Computed values

Bi3YS6 in P2_1/m; r2SCAN+rVV10 and r2SCAN; electron polaron coupling constant α: 1.24; electron polaron binding energy: 35 meV; effective mass of the electron polaron: 0.67 m₀; Frohlich coupling strength for holes: 1.75; polaron binding energy E_p (holes): 50 meV; polaron mass for holes: 1.5 m₀
TlBiSe2 in R-3m; r2SCAN+rVV10; one-dimensional r.m.s. amplitude of vibration of thallium atoms at 298 K: 0.148 angstrom; one-dimensional r.m.s. amplitude of vibration of bismuth atoms at 298 K: 0.112 angstrom; one-dimensional r.m.s. amplitude of vibration of selenium atoms at 298 K: 0.102 angstrom
Lu2Si2O7 (lutetium pyrosilicate) in P2_1/c, 300 K; DFT (r2SCAN); lattice thermal conductivity (k_L): 6.8 W/(m·K); lattice thermal conductivity κ_pure of isotopically pure material: 6.8 W/(m·K); lattice thermal conductivity at a grain size of 100 nm: 4.0 W/(m·K); lattice thermal diffusivity: 3.0 mm²/s; C_V per unit volume: 2.29 MJ/(m³ K); specific-heat-weighted anharmonic phonon linewidth in percent of frequency: 1.6; vs lab value: Lu2Si2O7 (C2/m): thermal conductivity 8.7 W/(m K) (polycrystal, 295 K, steady-state thermoreflectance)
ZnBa2Se2F2 in P-4m2; DFT (r2SCAN); rms vibrational amplitude of fluorine in the c direction at 298 K: 0.118 angstrom; rms displacement of F perpendicular to c at 298 K: 0.107 angstrom
Ga2Bi2BaO7 in C2, 300 K; DFT (r2SCAN); median phonon mean free path for heat conduction: 18 nm; v_median of heat-carrying phonons: 1.7 km/s; median τ_ph (heat carriers): 11 ps
GaGeAsS in P3m1, hole transport; r2SCAN + spin-orbit coupling (remark: The undoped crystal's own electrons and holes change the coefficient by 10 μV/K or more up to 10¹⁸ per cm³ at 900 K, and the second set's often at heavier doping and lower temperature too. Those values hang on the gap, and on giving electrons and holes the same relaxation time. r2SCAN usually makes a gap too narrow. HSE06 gives these bands a gap of 1.50 eV); Seebeck coefficient at 900 K and a carrier concentration of 1e+18 cm⁻³: 578 μV K⁻¹; Seebeck coefficient at 900 K and a carrier concentration of 1e+19 cm⁻³: 396 μV K⁻¹; Seebeck coefficient at 900 K and a carrier concentration of 1e+20 cm⁻³: 206 μV K⁻¹; Seebeck coefficient at 900 K and a carrier concentration of 1e+21 cm⁻³: 73 μV K⁻¹
CeLa3Rb4Se8 in R-3m, 300 K; r2SCAN+rVV10; lattice thermal conductivity (k_L): 3.0 W/(m·K); lattice thermal conductivity κ_pure of isotopically pure material: 3.0 W/(m·K); lattice thermal conductivity at a grain size of 100 nm: 2.3 W/(m·K); lattice thermal diffusivity: 2.5 mm²/s; C_V per unit volume: 1.21 MJ/(m³ K); specific-heat-weighted anharmonic phonon linewidth in percent of frequency: 1.3
WMo3Se4S4 in P3m1; r2SCAN+rVV10; W-projected ⟨ω_ph⟩: 174 cm⁻¹; Mo-projected ⟨ω_ph⟩: 238 cm⁻¹; Se-projected ⟨ω_ph⟩: 201 cm⁻¹; S-projected ⟨ω_ph⟩: 311 cm⁻¹
BaAgC2O6 in C2/c; r2SCAN and HSE06; highest polar longitudinal optical phonon frequency: 1549 cm⁻¹
Hf2ON2 in I4/mmm; DFT (r2SCAN); frequency of the most intense Raman mode: 670 cm⁻¹; area % of the strongest Raman peak: 41; scattering efficiency of the strongest Raman line: 270 ×10⁻⁹ per cm per sr; Raman efficiency (total): 660 ×10⁻⁹ per cm per sr; mean ε_∞: 4.94
AuYBaTeSe2 in Cmcm; r2SCAN + spin-orbit coupling (remark: The undoped crystal's own electrons and holes change the coefficient by 10 μV/K or more up to 10¹⁸ per cm³ at 900 K, and the second set's often at heavier doping and lower temperature too. Those values hang on the gap, and on giving electrons and holes the same relaxation time. r2SCAN usually makes a gap too narrow. HSE06 gives these bands a gap of 1.43 eV); intrinsic carrier density at 600 K: 2.1e+15 cm^-3; intrinsic carrier density at 900 K: 1.4e+17 cm^-3
CdHoCsTe3 in Cmcm; r2SCAN and r2SCAN+rVV10; highest polar longitudinal optical phonon frequency: 175 cm⁻¹
AlGaCa2O5 in Ima2; DFT (r2SCAN); frequency of the most intense Raman mode: 713 cm⁻¹; area % of the strongest Raman peak: 48; scattering efficiency of the strongest Raman line: 82 ×10⁻⁹ per cm per sr; Raman efficiency (total): 170 ×10⁻⁹ per cm per sr; mean ε_∞: 3.42
SnAg2SrSe3S in P1; hybrid DFT (HSE06); ε_∞: 6.75; refraction index: 2.60; Δn: 0.312; reflectivity below the band gap: 0.197; clamped-ion polarisability: 32.3 Å³ per formula unit
SrHgAs2O7 in P-1; DFT (r2SCAN); electron polaron coupling constant α: 2.31; electron polaron binding energy: 100 meV; effective mass of the electron polaron: 0.63 m₀; Frohlich coupling strength for holes: 7.74; average LO phonon energy: 42 meV
YPS in Pnma; DFT (r2SCAN); mean on-site force constant Φ_ii of Y: 134 N/m; mean on-site force constant Φ_ii of P: 152 N/m; mean on-site force constant Φ_ii of S: 125 N/m